## C18H12F2O6 [P21/c]
DFT-HSE06 results
calculated band gap: 5.0 eV

## Cs2CrCl5·4H2O [C2/c]
DFT-HSE06 results
calculated band gap: 4.7 eV

## Y2Ag3Ga [Pmm2]
DFT-r2SCAN results
calculated band gap: 0.0 eV

## Ba2CaCu2ZnO6 [P4/mmm]
DFT-r2SCAN results
calculated band gap: 0.3 eV

## Sb2SeS2 [R-3m]
GW (G0W0 from r2SCAN) results
calculated band gap: 0.8 eV
observed: Sb2SeS2 (alloy, Pnma): band gap 1.42 eV (film, optical transmission)

## KLuO2 [R-3m]
DFT-r2SCAN results
calculated band gap: 4.2 eV

## Na3OsBr8 [C222]
r2SCAN+rVV10 results
calculated band gap: 0.0 eV

## SrCa5Mn4Ga2O16 [Pm]
r2SCAN+U results
calculated band gap: 0.0 eV

## Fe3NiAs8 [P2/m]
DFT-HSE06 results
calculated band gap: 0.0 eV

## LiSrAlF6 [P21/c]
DFT-HSE06 results
calculated band gap: 9.7 eV
observed: LiSrAlF6 (P-31c): optical gap 10.4 eV (optical absorption edge)

## K2YbMgAs2 [P-4m2]
DFT-HSE06 results
calculated band gap: 1.3 eV

## Pt6InBi [P4/mmm]
DFT-HSE06 results
calculated band gap: 0.0 eV

## Ba2AgAtO6 [R-3]
DFT-HSE06 results
calculated band gap: 0.0 eV

## HgInPSe [R3m]
DFT-HSE06 results
calculated band gap: 0.6 eV

## CsLiPuO3 [P2_1/m]
DFT-HSE06 results
calculated band gap: 2.7 eV

## Gd3Sb5O12 [I-43m]
DFT-r2SCAN results
calculated band gap: 3.6 eV

## Mn3Fe2W(PO4)6 [P1]
DFT-HSE06 results
calculated band gap: 1.6 eV

## Ni2PdSe4 [P-1]
DFT-HSE06 results
calculated band gap: 0.0 eV

## Ba2Ga5Al3 [P-4m2]
DFT-r2SCAN results
calculated band gap: 0.0 eV

## NaNiInCl6 [P-31c]
DFT-HSE06 results
calculated band gap: 4.7 eV

## PtTi4S8 [C2/m]
DFT-r2SCAN results
calculated band gap: 0.0 eV

## Li2Ba3V2O7Cl4 [C2/m]
DFT-HSE06 results
calculated band gap: 4.5 eV

## Li2CaHfSe4 [P2/m]
DFT-HSE06 results
calculated band gap: 1.6 eV

## Fr3CoF6 [P-1]
DFT-HSE06 results
calculated band gap: 4.2 eV

## Ba3In2Si3 [Cmcm]
DFT-HSE06 results
calculated band gap: 0.0 eV

## Ti2PS10 [P2_12_12]
DFT-HSE06 results
calculated band gap: 1.7 eV

## CsPuRuO6 [P-1]
DFT-HSE06 results
calculated band gap: 1.5 eV

## Ti2Co2RhIrSi2 [P-4m2]
DFT-HSE06 results
calculated band gap: 0.6 eV

## CdScO(AsO4) [C2/c]
DFT-HSE06 results
calculated band gap: 3.8 eV

## YbReSi2O7 [C2]
DFT-HSE06 results
calculated band gap: 0.8 eV

## C13H11Cl2N3O3 [P2_1]
DFT-HSE06 results
calculated band gap: 3.0 eV

## Ba2CuAu3Ga4 [P-4m2]
DFT-r2SCAN results
calculated band gap: 0.0 eV